Calculated properties

1. TaVS2Se2 [P3m1]: PBE+D3(BJ) density 6.585 g/cm³, mean distance to the nearest neighbour 2.454 Å, lattice constant a 3.299 Å, lattice constant c 12.14 Å, mean distance from the V site to its 6 nearest neighbours 2.437 Å
2. CoCu2Ag3In6 [P2/m]: PET-OMat-S (machine-learned potential) shear modulus (Hill average) 20.76 GPa, Young's modulus (Hill average) 56.64 GPa, Poisson's ratio (Hill average) 0.364, longitudinal speed of sound in a polycrystal 3.506 km/s, transverse speed of sound in a polycrystal 1.621 km/s, elastic Debye temperature 197.1 K
3. CoPtSi2 [P21]: r²SCAN+rVV10 density of states within about 0.2 eV of the Fermi level 0.381 states/eV per atom
4. titanium nitride [Fm-3m], on the lattice of HfN: optB88-vdW elastic constant C44 134.5 GPa, Poisson's ratio (Hill average) 0.155, longitudinal speed of sound in a polycrystal 7.527 km/s, transverse speed of sound in a polycrystal 4.810 km/s, elastic Debye temperature 696.8 K; vs measured: unstrained TiN (B1, Fm-3m): Debye temperature = 636 K (calorimetric, computed per mole of metal atoms, not per mole of all atoms, low-temperature specific heat); unstrained TiN (cubic, Fm-3m): Poisson's ratio = 0.19
5. TaVO5 [P21/m], +1% uniaxial strain along [100]: DFT (PBE) calculated band gap 1.55 eV
6. SnPtS2Se2, sheet, +1% uniaxial strain in its plane, at right angles to a shortest lattice vector: DFT-LDA calculated band gap 0.79 eV
7. BiSbSe2Te [R3m]: GW (G0W0@PBE) calculated band gap 0.57 eV; vs measured: BiSbSe2Te (alloy, R-3m): band gap = 0.16 eV (300 K, onset of infrared transmittance)
8. PdNiGe2 [P21/m], +3% biaxial strain in the (010) plane: DFT (PBE) density of states within about 0.2 eV of the Fermi level 0.361 states/eV per atom, energy relative to the unstrained cell 6.369 meV/atom, mean in-plane stress, positive in tension 2.481 GPa
9. LiAlZr2O6 [P4/mmm]: SevenNet-0 (machine-learned potential) lowest optical phonon at the zone centre (negative if imaginary) -336.5 cm⁻¹
10. ScNbC2 [R-3m], -3% biaxial strain in the (11-20) plane, other dimensions held: DFT (PBEsol) density of states within about 0.2 eV of the Fermi level 0.154 states/eV per atom, mean Fermi velocity 5.290 10⁵ m/s, energy relative to the unstrained cell 41.17 meV/atom, mean in-plane stress, positive in tension -20.25 GPa
11. ZrZn2 [Fd-3m], on the lattice of TaZn2: DFT (PBE) density of states at the Fermi level 1.376 states/eV per atom
12. silica [P6522], +1.5% uniaxial strain along [0001], other dimensions held: DFT (PBE) energy relative to the unstrained cell 1.953 meV/atom, uniaxial stress, positive in tension 2.265 GPa
13. InAlSb2 [P-4m2]: SCAN volume 31.8 Å³/atom
14. InGa4AlP6 [R3], +2% biaxial strain in the (0001) plane: r²SCAN+D3(BJ) volume 21.5 Å³/atom
15. ZrHfSiO6 [P2], at 1.5 GPa: DFT (PBEsol) lattice constant a 5.674 Å, lattice constant b 6.365 Å, lattice constant c 5.694 Å, density 3.566 g/cm³, mean distance to the nearest neighbour 1.762 Å, shortest distance from O to its first shell of neighbours 1.623 Å
16. zirconium tetraiodide [P2/c], +1.2% uniaxial strain along [100]: PBE+D3(BJ) energy relative to the unstrained cell 0.210 meV/atom, uniaxial stress, positive in tension 0.174 GPa